Calculated properties

1. Sb2Se3, 2D sheet: PBE average two-dimensional elastic modulus E2D 66.03 N/m
2. NaBS2 (P21/c), +2.25% biaxial strain in the (001) plane: PBEsol longest center-to-vertex distance in the B coordination polyhedron 1.865 Å, out-of-plane strain normal to (001) -2.621 %
3. CrNbO4 (#119), +0.5% biaxial strain parallel to (110): r2SCAN+rVV10 computed band gap 0.42 eV [experiment: unstrained CrNbO4 (alloy, P42/mnm): band gap = 2.39 eV (UV-vis diffuse reflectance)]
4. Al4AsSb3 (Cmmm): PBE density of states within about 0.2 eV of the Fermi energy 0.459 states/eV per atom
5. wurtzite MgTe (P63mc), +2% uniaxial strain along [1-100]: PBEsol direction-averaged hole mass mh (harmonic mean) 0.442 m₀, strain energy 1.319 meV per atom, uniaxial stress (+ tensile, − compressive) 0.650 GPa
6. WMoO6 (#90): PBE average electron effective mass 0.20 m₀
7. RhCo (#156): SevenNet-l3i5 (machine-learned potential) (remark: without LO-TO splitting) highest phonon wavenumber at q = 0 (without LO–TO splitting) 335 1/cm
8. MnP-type PtGe (Pnma), -3.6% biaxial strain in the (001) plane, other dimensions held: LDA density of states within about 0.2 eV of the Fermi energy 0.225 states/eV per atom
9. rutile MnF2 (#136), +1.2% biaxial strain parallel to (001): SCAN (remark: not the ground state) net magnetic moment μ 1.67 μB/atom
10. TiBiSc2O6 (R32): PBE (remark: doubtful) density of states within about 0.2 eV of the Fermi energy 0.272 states/eV per atom, spin polarization near the Fermi level 28.57 %
11. PbCaTi2O6 (#123), at 3 GPa: PBEsol volume strain εV -1.516 %
12. Hf2TiVSe8 (#6): PBE average volume per atom 25.7 Å³/atom